With PBEsol, we obtain for CGeHfSn (space group R3m) an atomic volume of 20.5 Å³ per atom.
In the lab, unstrained AlSb (zincblende, F-43m) shows a hole mass of 0.4 m_e (300 K). With PBEsol, we obtain for cubic AlSb (uniaxial strain ε = +1% along [111]) an orientationally averaged effective hole mass (harmonic average) of 0.172 m0, a strain energy of 0.802 meV per atom and a uniaxial stress σ (positive in tension) of 0.895 GPa.
Calculations on Al2BiO6Sc (space group R3) (uniaxial strain ε = +0.8% along [1-100]) with PBE yield a unit-cell parameter a of 5.300 Å, a c lattice constant of 13.35 Å, a density ρ of 6.230 g/cm³, an average nearest-neighbour interatomic distance of 1.972 Å, a shortest O–neighbor distance in the first coordination shell of 1.883 Å and a maximum first-shell bond length around oxygen of 2.353 Å.
With HSE06@PBE, we obtain for Cd5S5SeZn (space group P3m1) (at 1.5 gigapascals) a calculated lowest direct bandgap of 1.586 eV.
With PET-OMAD-S (machine-learned potential), we obtain for AlCa2Sb (space group Amm2) a G_H of 23.12 GPa, a Young's modulus (Voigt–Reuss–Hill average) of 58.05 GPa, a ν_VRH of 0.256, a longitudinal sound speed in the polycrystalline material of 4.528 km/s, a transverse sound velocity v_t of the polycrystalline aggregate of 2.595 km/s and a θ_D from the mean sound velocity of 283.7 K.
With PBE, we obtain for Ge9Sn (space group Imm2) an atomic volume of 25.0 Å³ per atom.
Calculations on SrCd2Ag (space group P4/mmm) with PBE+D3(BJ) (remark: doubtful) yield a near-Fermi-level density of states (DOS, window half-width ≈ 0.2 eV) of 0.476 states/eV per atom.
In the lab, unstrained MoO2 (P42/mnm) shows a volume of 11.02 Å³/atom (diffraction). With MACE-MPA-0 (machine-learned potential), we obtain for rutile MoO2 (uniaxial strain ε = -3% along [110]) an atomic volume of 12.0 Å³ per atom.
Calculations on Ti2SiGeO8 (space group Immm) (+1.5% biaxial strain in the (001) plane) with rigid-ion Morse (force field) yield an atomic volume of 9.9 Å³ per atom.
With PET-OMat-S (machine-learned potential), we obtain for GaNbCGe (space group P3m1) a formation energy from the elements of 0.51 eV/atom.
With MACE-MPA-0 (machine-learned potential), we obtain for Co4NbTa (space group P-3m1) (+2% biaxial (0001) strain at constant perpendicular cell length) a strain energy of 14.95 meV per atom and an average in-plane stress (tensile positive) of 8.921 GPa.
Calculations on GaInTe2 (space group I222) (biaxial ε_∥ = -1.5%, (001) plane) with PBE yield a maximum first-shell bond length around tellurium of 2.842 Å and an ε_⊥ (normal to the (001) plane) of 1.405 %.
Calculations on ZrGeSi2O8 (space group P2/m) (-1% biaxial strain in the (100) plane) with r2SCAN yield an orientationally averaged effective hole mass (harmonic average) of 1.613 m0.
Calculations on InAlO3 (space group R32) (+1.5% uniaxial strain along [1-100]) with PBEsol yield an average Poisson strain of -0.477 %.
With SevenNet-0 (machine-learned potential), we obtain for Ca2ZrSnO6 (space group I4/m) a minimum optical phonon frequency ω_min at the Γ point (imaginary modes negative) of -170.0 cm^-1.
Measurements on Fe3Se4 (C2/m) find a saturation moment per atom of 0.09857 μB (experimental value quoted from Adachi 1961). With PBE, we obtain for Fe3Se4 (space group C2/m) a magnetic moment of 0.48 Bohr magnetons per atom.